First-principles data

Crystal & Method & Cell volume per atom [Å³ per atom] & lab value \\
\hline
CrB-type strontium monosilicide & DFT-PBE & 28 & volume 27.64 Å³/atom (diffraction) \\